Calculated properties

1. Ta3VC4 (space group Pm-3m), +0.8% uniaxial strain along [001]: PET-OMat-S (machine-learned potential) volume 10.9 Å³ per atom
2. Na2Ba2UO2S4 (space group P-1): DFT-r2SCAN volume 23.4 Å³ per atom [lab value: volume 22.92 Å³/atom (100 K, diffraction)]
3. Mg2 Pb2 Se5 Sn1 (space group R3m): DFT-PBEsol formation energy -0.77 eV per atom
4. Rb1 Rh1 Se2 (space group R-3m): PBE0 calculated smallest direct gap 2.562 eV
5. Al1 P1 Se1 (space group P21/m): r2SCAN+D3(BJ) density 3.035 g/cm³, mean distance to the nearest neighbour 2.348 Å, lattice constant a 6.409 Å, lattice constant b 3.579 Å, lattice constant c 6.950 Å, β of the conventional cell 110.0 °
6. ordered Cd0.25Hg0.25Zn0.5S (space group I-42m): EV93 mean electron effective mass 0.18 electron masses
7. Bi1 Fe1 Ga2 O6 (space group R3): DFT-r2SCAN (remark: not the ground state) formation energy -1.67 eV per atom
8. Br6 Os1 Tl1 (space group R-3m), -0.75% uniaxial strain along [11-20]: DFT-PBEsol net magnetic moment 0.00 μB per atom
9. As1 Ca1 (space group P-62m): PET-MAD-S 1.6 (machine-learned potential) volume 26.5 Å³ per atom [lab value: volume 26.39 Å³/atom (diffraction)]
10. Ga5 N4 P1 (space group I-4m2), +1% biaxial strain in the (001) plane, other dimensions held: GFN1-xTB (tight binding) energy relative to the unstrained cell 1.831 meV/atom, mean in-plane stress, positive in tension 1.946 GPa
11. M'-YTaO4 (space group P2/c), +2.4% shear strain between [010] and [001]: optB88-vdW calculated band gap 4.16 eV [lab value: YTaO4 (P2/c): optical gap 5.1 eV (at an unstated temperature, from absorption and luminescence, on a powder)]
12. D022-ordered CrNi3: DFT-HSE06 (remark: doubtful) volume 11.8 Å³ per atom
13. Hf3 Pt1 S6 Se2 (space group C2/m): r2SCAN+rVV10 volume 22.0 Å³ per atom
14. Au1 Na1 O4 Sr2 (space group P4/mmm): DFT-PBEsol mean electron effective mass 0.65 electron masses
15. Hf1 Mo6 P4 (space group P-6m2), at 6 GPa: r2SCAN+SOC density of states within about 0.4 eV of the Fermi level 0.606 states/eV per atom
16. Co1 Hf5 Zn4 (space group P4/mmm): DFT (LDA) volume 16.3 Å³ per atom
17. La3In2Ga (space group P-3m1), +1.6% biaxial strain in the (11-20) plane, other dimensions held: r2SCAN+rVV10 calculated band gap 0.00 eV
18. Ca3 O6 Se1 (space group R-3): SevenNet-l3i5 (machine-learned potential) elastic constant C44 37.64 GPa, Poisson's ratio (Hill average) 0.302, longitudinal speed of sound in a polycrystal 6.659 km/s, transverse speed of sound in a polycrystal 3.544 km/s, elastic Debye temperature 504.6 K
19. Al3 Co1 Rh2 (space group P4/mmm): DFT-PBEsol formation energy -0.93 eV per atom
20. Na1 O3 Ru1 (space group P21/m): DFT-PBEsol formation energy -1.22 eV per atom
21. C6H8O5 (space group P2/c): HSE06+D3 calculated band gap 4.11 eV
22. Al3 Ni1 (space group Pmmm), -0.8% biaxial strain in the (001) plane: PET-OMAD-S (machine-learned potential) energy relative to the unstrained cell 0.916 meV/atom, mean in-plane stress, positive in tension -1.324 GPa
23. C5 Si2 Ti2 V1 (space group P3m1), +1.5% biaxial strain in the (11-20) plane: DFT-PBEsol strain normal to the (11-20) plane -1.094 %
24. C28H12F4N4O2S2 (space group P-1), at 4 GPa: HSE06+D3(BJ) calculated smallest direct gap 0.803 eV